{"compound": "LiGaSe2", "space_group": "I-42d", "method": "PET-MAD-S 1.6 (machine-learned potential)", "cell volume per atom [Å³/atom]": 23.4, "observed": "LiGaSe2 (Pna21): volume 22.98 Å³/atom (diffraction)"}